{"formula": "RuPtNiSi6", "sg": "P3m1", "xc": "PET-OMat-S (machine-learned potential)", "elastic stiffness coefficient c44 [GPa]": 32.99}
{"formula": "Sr2HfRuO6", "sg": "P4/mcc", "xc": "MACE-MPA-0 (machine-learned potential)", "V/N [Å³ per atom]": 13.3}
{"formula": "ordered Ga0.875Al0.125N", "sg": "Cm", "case": "-1.5% uniaxial strain along [010], other dimensions held", "xc": "LDA", "calculated VBM–CBM gap [eV]": 1.97}
{"formula": "ordered Mg0.25Cd0.5Hg0.25S", "sg": "P3m1", "xc": "PET-OMat-S (machine-learned potential)", "V/N [Å³ per atom]": 25.6}
{"formula": "Pt2PdNiSi4", "sg": "Pm", "xc": "revPBE", "V/N [Å³ per atom]": 14.8}
{"formula": "ordered W0.5Mo0.5O3", "sg": "Amm2", "xc": "PBEsol", "longest Mo bond length in the first coordination shell [angstrom]": 1.885}
{"formula": "Hf2SnSiO8", "sg": "I-4m2", "case": "-1.5% biaxial strain in the (110) plane", "xc": "r2SCAN", "CBM effective mass [m_e]": 0.59}
{"formula": "zinc-blende InN", "xc": "MS2", "remark": "doubtful: it includes the strain energy of another functional's geometry", "total energy per atom referenced to the wurtzite (B4) structure [meV/atom]": 12.29}
{"formula": "Sr2HfTiO6", "sg": "Amm2", "case": "-0.75% biaxial strain in the (001) plane", "xc": "LDA", "energy difference ΔE with respect to the unstrained lattice [meV/atom]": 1.652, "average in-plane stress (tensile positive) [GPa]": -2.579}
{"formula": "TiZrCN", "sg": "P4/mmm", "case": "-1.5% uniaxial strain along [100]", "xc": "PBEsol", "lowest zone-center optical phonon frequency (negative if imaginary) [1/cm]": 242.4}
{"formula": "CdI2-type TiTe2", "case": "-1.6% biaxial strain in the (0001) plane", "xc": "r2SCAN+D3(BJ)", "V/N [Å³ per atom]": 26.5, "experiment": "unstrained TiTe2 (P-3m1): volume = 26.76 Å³/atom (diffraction)"}
{"formula": "Sn3SSeTe", "sg": "C2", "case": "C2 order with 57% unlike pairs", "xc": "PET-OMat-S (machine-learned potential)", "V/N [Å³ per atom]": 28.8}
{"formula": "LaAgSb2", "sg": "P4/nmm", "case": "-2.4% biaxial strain in the (100) plane", "xc": "PET-OMAD-S (machine-learned potential)", "energy difference ΔE with respect to the unstrained lattice [meV/atom]": 9.671, "average in-plane stress (tensile positive) [GPa]": -2.599}
{"formula": "ordered Hf0.125Ti0.875Si", "sg": "Pm", "xc": "r2SCAN+SOC", "DOS near EF (about ±0.4 eV) [states/eV per atom]": 0.353}
{"formula": "Hf3ZrCN3", "sg": "I4mm", "xc": "PBEsol", "DOS near EF (about ±0.2 eV) [states/eV per atom]": 0.261}
{"formula": "ordered Sn0.125Ge0.875Te", "sg": "Cm", "xc": "rVV10", "remark": "without LO-TO splitting", "highest phonon wavenumber at q = 0 (without LO–TO splitting) [1/cm]": 150}
{"formula": "MnGeO2", "sg": "P4mm", "xc": "rev-vdW-DF2", "E_form [eV atom⁻¹]": -1.17}
{"formula": "Ta3MoO6", "sg": "R3", "xc": "PET-OMAD-S (machine-learned potential)", "V/N [Å³ per atom]": 11.1}
{"formula": "ordered GaTe0.25Se0.5S0.25", "case": "2D slab", "xc": "WC", "directional harmonic mean hole mass ⟨1/mh*⟩⁻¹ [m_e]": 0.212}
{"formula": "MoSn4S10", "sg": "P-3m1", "case": "at 4 GPa", "xc": "rVV10", "V/N [Å³ per atom]": 20.7}
{"formula": "NaCl", "case": "-1% uniaxial strain along [001]", "xc": "revPBE", "remark": "without LO-TO splitting", "highest phonon wavenumber at q = 0 (without LO–TO splitting) [1/cm]": 144, "experiment": "NaCl (Fm-3m): highest zone-centre phonon = 164 cm⁻¹ (film, far-infrared transmission)"}
{"formula": "Sr3Hf2SnO9", "sg": "P-3m1", "xc": "r2SCAN", "remark": "doubtful", "directional harmonic mean hole mass ⟨1/mh*⟩⁻¹ [m_e]": 1.194}
{"formula": "1T-ZrTe2", "sg": "P-3m1", "xc": "LDA", "DOS at EF [states/eV per atom]": 0.356, "average vF [10⁵ m/s]": 5.489, "modulus of rigidity (Hill average) [GPa]": 24.72, "isotropic Young's modulus in the Voigt–Reuss–Hill (VRH) scheme [GPa]": 60.08, "elastic stiffness coefficient c11 [GPa]": 83.29, "elastic stiffness coefficient c12 [GPa]": 18.60}
{"formula": "L21 ZrCo2Sn", "xc": "PBEsol", "density [g/cm^3]": 9.126, "mean distance to the closest neighbouring atom [angstrom]": 2.686, "a-axis length [angstrom]": 6.202, "average Zr-site bond length (8 nearest neighbors) [angstrom]": 2.686, "experiment": "density = 8.99 g/cm³ (AlCu2Mn type, X-ray density), a = 6.249 Å (L2_1)"}